Simulation summary

Compound	Space group	Theory	Calculated least direct gap [eV]	measured
Zn3P2S8	No. 118	AM05	2.34	band gap = 3.12 eV (optical)